Simulation summary

At the PBEsol level, trigonal MgCd2Te3 (P3m1) (remark: without LO-TO splitting) shows an ω_max(Γ) of 255 1/cm. At the SevenNet-l3i5 (machine-learned potential) level, tetragonal LaLu2Cu (P4mm) (remark: without LO-TO splitting) shows an ω_max(Γ) of 119 1/cm. At the HSE06 level, trigonal Hf2C (P-31m) (remark: without LO-TO splitting) shows an ω_max(Γ) of 567 1/cm. At the HSE06 level, orthorhombic Hf2Sn (Cmmm) (-1% biaxial strain parallel to (100)) (remark: without LO-TO splitting) shows an ω_max(Γ) of 180 1/cm. According to PBE0, rhombohedral HgSiF6 (R-3) (remark: without LO-TO splitting) has an ω_max(Γ) of 694 1/cm. According to rVV10, triclinic H2InBr5 (P1) (remark: without LO-TO splitting) has an ω_max(Γ) of 2223 1/cm. According to PET-OMAD-S (machine-learned potential), orthorhombic Sr2Al3 (Fdd2) (remark: without LO-TO splitting) has an ω_max(Γ) of 319 1/cm. At the PET-MAD-S 1.6+D3(BJ) (machine-learned potential) level, monoclinic Ta3Nb3As3Sb2P (C2) (-2.25% biaxial strain parallel to (001)) (remark: without LO-TO splitting) shows an ω_max(Γ) of 352 1/cm. At the PBEsol level, triclinic CuGeF6 (P-1) (under biaxial strain of -1.5% in the (001) plane, other dimensions fixed) (remark: without LO-TO splitting) shows an ω_max(Γ) of 639 1/cm. According to N12, tetragonal YC2 (I4/mmm) (+2% uniaxial strain along [110]) (remark: without LO-TO splitting) has an ω_max(Γ) of 1716 1/cm. At the MACE-MPA-0 (machine-learned potential) level, orthorhombic K2ZrRuO6 (Amm2) (remark: without LO-TO splitting) shows an ω_max(Γ) of 738 1/cm. Experimentally, unstrained SiO2 (rutile (stishovite), P42/mnm) has a highest zone-centre phonon of 967 cm⁻¹ (Raman scattering). According to PBEsol, SiO2 (P21/c) (-2.4% biaxial strain in the (001) plane, other dimensions held) (remark: without LO-TO splitting) has an ω_max(Γ) of 1175 1/cm.